[r2SCAN meta-GGA] PtAu3 (space group R-3m): Drude plasma frequency = 7.22 eV, rms band velocity at the Fermi level = 9.54 ×10⁵ m/s, figure of merit ρ_0λ = 9.28 ×10⁻¹⁶ Ω m², minimum plasma energy ħω_p = 6.72 eV, highest plasma frequency ω_p in any direction = 7.45 eV, resistivity × MFP along the best axis = 8.31 ×10⁻¹⁶ Ω m²
[r2SCAN meta-GGA] monoclinic ordered CoGe₀.₅Si₀.₅ (space group P2₁, no. 4): C11 = 343 GPa, C12 = 145 GPa, C13 = 145 GPa, C22 = 344 GPa, C23 = 143 GPa, C33 = 329 GPa
[r2SCAN+U+rVV10] monoclinic Co₃(AsO₄)₂·8H₂O (space group C2/m, no. 12): net magnetic moment μ = 0.08 μ_B/atom
[r2SCAN+SOC] LaCoO3 (space group C2/c): SOC-corrected r2SCAN band gap = 1.44 eV [experiment: LaCoO3 (R-3c): band gap = 0.3 eV (at an unstated temperature, by optical conductivity)]
[r2SCAN meta-GGA] tetragonal In₄GaSn (space group P4/mmm, no. 123): N_5s(E_F) of In in states/(eV·In atom) = 0.11, N_5p(E_F) of In in states/(eV·In atom) = 0.29, N_4s(E_F) of Ga in states/(eV·Ga atom) = 0.11, N_4p(E_F) of Ga in states/(eV·Ga atom) = 0.33, N_5s(E_F) of Sn in states/(eV·Sn atom) = 0.070, N_5p(E_F) of Sn in states/(eV·Sn atom) = 0.46
[r2SCAN shifted to the HSE06 gap] rhombohedral silver hexafluoroarsenate(V) (space group R3̄, no. 148): photon energy hν at the 1 per micron onset of direct absorption = 4.92 eV, theoretical offset of the absorption onset above the band gap = 0.43 eV, photon energy hν at the 10 per micron onset of direct absorption = 6.14 eV, direct contribution to the absorption coefficient at 589 nm = 0.00 per μm, ideal solar cell efficiency for a 0.5 μm thick absorber with direct absorption only = 0.0 %
[r2SCAN meta-GGA] monoclinic Ga₂AlCrSe₆ (space group C2/c, no. 15): Bader volume averaged over Ga sites = 14.5 Å³, Bader volume averaged over Al sites = 5.6 Å³, Bader volume averaged over Cr sites = 11.1 Å³, Bader volume averaged over Se sites = 29.5 Å³
[r2SCAN meta-GGA] Pt3Ge2 (space group Cmcm): C44 = 74.9 GPa, C55 = 61.6 GPa, C66 = 44.3 GPa
[r2SCAN meta-GGA] tetragonal Sr₂PdAu₃As₄ (space group P4̄m2, no. 115): Fermi-level DOS including spin-orbit effects = 0.37 per eV per atom
[r2SCAN meta-GGA] MAB phase Mo₂AlB₂: Fermi-level density of states = 0.37 per eV per atom
[r2SCAN meta-GGA] triclinic Na₂VOF₅ (space group P1, no. 1): hole mass 19° off [111] = 16 mₑ, hole mass 5° off [011̄] = 25 mₑ
[r2SCAN meta-GGA] triclinic RbSO₄F (space group P1̄, no. 2): dE_g/dP = -9.6 meV/GPa, theoretical volumetric deformation potential of the energy gap = 0.17 eV, theoretical volume deformation potential of the minimum direct band gap = 0.19 eV, K = 18.0 GPa
[r2SCAN+U] monoclinic NaGaNpO₅ (space group C2/c, no. 15): d_NN(Ga–O) = 1.84 angstrom, d_NN(Np–O) = 2.03 angstrom, d_NN(Na–O) = 2.36 angstrom
[r2SCAN+rVV10] C7H6CuMo2N4O7 (space group P-1): C11 = 73.4 GPa, C12 = 17.6 GPa, C13 = 32.5 GPa, C22 = 83.9 GPa, C23 = 18.9 GPa, C33 = 47.1 GPa
[r2SCAN meta-GGA] orthorhombic Ti₃Mo₂Ir (space group Cmmm, no. 65): Drude plasma frequency = 6.16 eV, rms band velocity at the Fermi level = 5.15 ×10⁵ m/s, figure of merit ρ_0λ = 7.16 ×10⁻¹⁶ Ω m², minimum plasma energy ħω_p = 5.48 eV, highest plasma frequency ω_p in any direction = 7.12 eV, resistivity × MFP along the best axis = 5.41 ×10⁻¹⁶ Ω m²
[r2SCAN meta-GGA] tetragonal Rb₂KRuOF₅ (space group I4mm, no. 107): electron occupation of the 4p subshell per rubidium atom = 6.0, mean energy of the filled rubidium 4p states measured from the valence band edge = -10.70 eV, electron occupation of the 3p subshell per potassium atom = 6.0, mean energy of the filled potassium 3p states measured from the valence band edge = -12.65 eV, electron occupation of the 4d subshell per ruthenium atom = 5.8, mean energy of the filled ruthenium 4d states measured from the valence band edge = -3.28 eV